DFT results

Crystal	Symmetry	Case	expt.	Method	Remark	Result
Mg₂NbPd₃	P4/mmm, No. 123	+2% biaxial strain in the (100) plane	-	MACE-MPA-0 (machine-learned potential)	-	energy difference ΔE with respect to the unstrained lattice 7.924 meV atom⁻¹; mean in-plane stress (negative in compression) 3.890 GPa
Pb2MgSSe2	Imm2	+1.5% uniaxial strain along [100]	-	PET-OMat-S (machine-learned potential)	-	energy difference ΔE with respect to the unstrained lattice 1.131 meV atom⁻¹; σ_uniaxial (tensile > 0) 0.925 GPa
ordered AgIn₀.₅Ga₀.₅O₂	P3̄m1, No. 164	-	-	DFT (r2SCAN)	-	computed E_g 0.82 eV
Mg3RhCd2	P4/mmm	on the lattice of Mg3RhAg2	-	DFT-PBEsol	-	computed E_g 0.00 eV
Sn₅Ge₄Si₃	Cm, No. 8	-	-	DFT (r2SCAN)	-	unit-cell parameter a 15.76 angstrom; b 4.209 angstrom; lattice constant c 10.13 angstrom; mass density 4.978 g/cm³; mean NN distance 2.533 angstrom; angle β between the conventional lattice vectors a and c 106.0 degrees
C54 NbSi2	Fddd	-	NbSi2 (P6222): volume = 14.60 Å³/atom (diffraction)	AM05	-	atomic volume 14.3 Å³/atom
Sc₂InN	R3̄m, No. 166	-	-	DFT-PBEsol	-	elastic tensor component C13 48.88 GPa; elastic tensor component C33 209.7 GPa; elastic tensor component C44 61.09 GPa; free-carrier plasma energy averaged over all directions 4.393 eV; basal-plane Drude plasma energy ħω_p 5.042 eV; unscreened plasma frequency along c 2.657 eV
Sb4O2S2TeSe	Cm	+1% uniaxial strain along [010]	-	DD-RSH-CAM	-	computed E_g 1.36 eV
Cs₂GeCl₅I	I4mm, No. 107	+0.75% biaxial strain in the (110) plane	-	hybrid DFT (HSE06)	-	computed E_g 2.21 eV
SnPb3CGe3	P3m1	-	-	MS-B86bl	-	near-Fermi-level density of states (DOS, window half-width ≈ 0.2 eV) 0.265 states/eV per atom
AgPt	P4/nmm, No. 129	-	-	DFT (r2SCAN)	-	near-Fermi-level density of states (DOS, window half-width ≈ 0.2 eV) 0.773 states/eV per atom; average Fermi velocity 4.503 10⁵ m/s; free-carrier plasma energy averaged over all directions 6.137 eV; basal-plane Drude plasma energy ħω_p 6.829 eV; unscreened plasma frequency along c 4.440 eV; product of resistivity and electron mean free path, averaged over directions 8.976 10⁻¹⁶ Ω m²
ordered BaSe₀.₂₅Te₀.₇₅	Pmmm, No. 47	-1.6% biaxial strain in the (001) plane	-	DFT (r2SCAN)	-	static k value 12.1
Cd₄Hg₂STe₅	P3m1, No. 156	-1% biaxial strain in the (0001) plane	-	Stillinger-Weber (force field)	without LO-TO splitting	ω_max(Γ) 315 cm⁻¹
PbGe3Si	Imm2	-3% uniaxial strain along [010]	-	r2SCAN+SOC	-	near-Fermi-level density of states (DOS, window half-width ≈ 0.2 eV) 0.082 states/eV per atom
Zn₂Ni₃In	R3̄m, No. 166	-	-	PET-OMat-S (machine-learned potential)	-	elastic tensor component C44 32.01 GPa; Poisson's ratio ν_H in the Hill approximation 0.371; longitudinal sound velocity v_l (polycrystalline) 4.239 km s⁻¹; shear sound speed (polycrystalline) 1.922 km s⁻¹; elastic Debye temperature θ_D 264.1 K
Ba5AsP7	Cm	-	-	DFT-PBEsol	doubtful	electron effective mass m* 0.51 m_e
Mn2FeAl3	P4/mmm	+2.25% shear strain between [001] and [110]	-	v2-sregTM	-	near-Fermi-level density of states (DOS, window half-width ≈ 0.2 eV) 0.582 states/eV per atom; degree of spin polarisation around E_F -52.62 %; maximum spin magnetic moment on a single atom 2.083 Bohr magnetons
BeCa₂O₃	Imm2, No. 44	-	-	DFT (LDA)	-	electron effective mass m* 1.00 m_e
ordered Rb₀.₅Cs₀.₅ZnAs₀.₇₅P₀.₂₅	Cm, No. 8	-	-	DFT-PBEsol	-	harmonic mean of the directional hole effective masses 0.105 m_e; arithmetic mean of the Voigt and Reuss shear moduli 23.78 GPa; E_Hill 58.15 GPa; maximum phonon frequency at Γ (simulation cell) 306.2 cm⁻¹; energy of mixing ΔE_mix (reference states: RbCsZn₂P₂ and RbCsZn₂As₂, both in space group P3̄m1) 2.801 meV atom⁻¹; Poisson's ratio ν_H in the Hill approximation 0.223
CaGaAlS4	P4/nbm	-	-	BLYP	-	harmonic mean of the directional hole effective masses 0.884 m_e
ordered In₀.₂₅Al₀.₇₅P₀.₇₅Sb₀.₂₅	Pmm2, No. 25	+3% biaxial strain in the (001) plane	-	DFT-PBEsol	-	lowest zone-center optical phonon frequency (negative if imaginary) 63.43 cm⁻¹
TiPdAl	P6₃/mmc, No. 194	-	-	DFT-PBEsol	-	atomic volume 14.9 Å³/atom
ScCu₅	F4̄3m, No. 216	-	-	DFT (LDA)	without LO-TO splitting	ω_max(Γ) 401 cm⁻¹
ordered YCuTe₀.₅S₁.₅	Cm, No. 8	-	-	DFT-PBEsol	-	harmonic mean of the directional hole effective masses 0.247 m_e; arithmetic mean of the Voigt and Reuss shear moduli 34.36 GPa; E_Hill 89.39 GPa; maximum phonon frequency at Γ (simulation cell) 312.2 cm⁻¹; energy of mixing ΔE_mix (reference states: YCuS₂ and YCuTe₂, both in space group P3m1) 62.99 meV atom⁻¹; Poisson's ratio ν_H in the Hill approximation 0.301